First-principles data

Task: estimate the MACE-MPA-0 (machine-learned potential) result for tetragonal Rh2CoAl4 (space group #123).
Answer: volume per atom 14.4 Å3/atom

Q: What does PET-MAD-S 1.6 (machine-learned potential) give for rhombohedral In2Al5Sb6As (space group #160) (ε_biax = -1.5% in the (0001) plane)?
A: The volume per atom is 29.4 Å3/atom.

Task: estimate the SOGGA result for MgIrRhAl (space group F-43m) (+3% biaxial strain in the (001) plane).
Answer: volume per atom 14.2 Å3/atom

Q: What does DFT (PBEsol) give for NaSbTe2 (space group Fdd2)?
A: The volume per atom is 30.7 Å3/atom.

Task: estimate the r2SCAN+SOC result for tetragonal Ti2Al2WRu3 (space group #99).
Answer: volume per atom 14.3 Å3/atom

Q: What does PET-OMat-S (machine-learned potential) give for monoclinic In5GaAl2Sb8 (space group #8) (ε_biax = +2% in the (001) plane)?
A: The volume per atom is 27.4 Å3/atom.

Q: What does DFT (PBEsol) give for L12 TiCo3 (space group Pm-3m) (+0.75% uniaxial strain along [111])?
A: The volume per atom is 11.2 Å3/atom.
When unstrained TiCo3 (Pm-3m) is measured, the volume is 11.38 Å³/atom (diffraction).

Task: estimate the r2SCAN meta-GGA result for tetragonal LiAg2PSe4 (space group #82).
Answer: volume per atom 24.1 Å3/atom

Task: estimate the r2SCAN meta-GGA result for tetragonal V10MnCuSi4 (space group #121) (at p = 10 GPa).
Answer: volume per atom 12.0 Å3/atom

Task: estimate the DFT (PBEsol) result for orthorhombic MgCd5Se6 (space group #21).
Answer: volume per atom 27.9 Å3/atom

Q: What does DFT (PBEsol) give for Ag5Al2 (space group C2/c)?
A: The volume per atom is 16.2 Å3/atom.

Task: estimate the r2SCAN+rVV10 result for rhombohedral carbon (space group #166) (uniaxial strain ∥ [0001]: -1%).
Answer: volume per atom 8.8 Å3/atom
As measured, unstrained C (Fd-3m) has a volume of 5.67 Å³/atom (313 K, diffraction).

Q: What does PET-OMat-S (machine-learned potential) give for tetragonal HgIrLi2 (space group #139)?
A: The volume per atom is 15.0 Å3/atom.

Task: estimate the DFT (PBEsol) result for hexagonal CrCoGe (space group #194).
Answer: volume per atom 11.8 Å3/atom
Experiment gives it a volume of 12.43 Å³/atom (300 K, diffraction).

Q: What does DFT (PBEsol) give for orthorhombic Ti2RhNiAg2Al2 (space group #42)?
A: The volume per atom is 14.8 Å3/atom.

Task: estimate the r2SCAN meta-GGA result for La3Pt2AuIn3 (space group P-62m).
Answer: volume per atom 24.4 Å3/atom

Q: What does DFT (PBEsol) give for monoclinic CoGe (space group C2/m)?
A: The volume per atom is 12.8 Å3/atom.

Task: estimate the HSE06 hybrid DFT result for hexagonal magnesium diboride.
Answer: volume per atom 9.5 Å3/atom
Experiment gives it a volume of 9.68 Å³/atom (diffraction).

Task: estimate the DFT (PBEsol) result for triclinic gallium tantalate (space group #1).
Answer: volume per atom 10.8 Å3/atom

Q: What does DFT (PBEsol) give for HfTi7N8O4 (space group Imm2)?
A: The volume per atom is 14.3 Å3/atom.

Q: What does r2SCAN meta-GGA give for monoclinic Al5GaPAs2Sb3 (space group #8)?
A: The volume per atom is 25.5 Å3/atom.

Task: estimate the rev-vdW-DF2 result for orthorhombic PbHgSe2 (space group #38) (at p = 4 GPa).
Answer: volume per atom 24.4 Å3/atom

Task: estimate the r2SCAN+rVV10 result for Sc2CuAlO5 (space group P3m1).
Answer: volume per atom 11.4 Å3/atom

Task: estimate the MACE-MPA-0 (machine-learned potential) result for NbW (space group Amm2) (-1.6% uniaxial strain along [001]).
Answer: volume per atom 17.0 Å3/atom

Q: What does MACE-MPA-0 (machine-learned potential) give for rhombohedral In2RuAlO6 (space group #148)?
A: The volume per atom is 11.2 Å3/atom.

Q: What does DFT (PBEsol) give for trigonal Rb3ErV2O8 (space group #164) (ε_biax = +1.2% in the (11-20) plane) (remark: not the ground state)?
A: The volume per atom is 17.4 Å3/atom.

Q: What does r2SCAN meta-GGA give for tetragonal magnesium telluride (space group #136) (uniaxial strain ∥ [100]: -0.5%)?
A: The volume per atom is 35.1 Å3/atom.
When unstrained MgTe (P63mc) is measured, the volume is 32.42 Å³/atom (diffraction).

Task: estimate the PET-OMat-S (machine-learned potential) result for monoclinic W5Mo7 (space group #10) (ε_biax = -1% in the (001) plane).
Answer: volume per atom 15.8 Å3/atom

Task: estimate the rMS-RPBEl result for RaIrNiSe6 (space group P-6m2) (remark: doubtful: the cell's symmetry or starting geometry may have kept it from a lower structure).
Answer: volume per atom 27.2 Å3/atom

Q: What does PET-OMat-S (machine-learned potential) give for trigonal Pt2Al3 (space group #164)?
A: The volume per atom is 16.3 Å3/atom.

Task: estimate the MACE-MPA-0+D3(BJ) (machine-learned potential) result for trigonal HfZr2S4Se2 (space group #164).
Answer: volume per atom 22.7 Å3/atom

Q: What does r2SCAN meta-GGA give for hexagonal YIr3Si2 (space group #191)?
A: The volume per atom is 16.1 Å3/atom.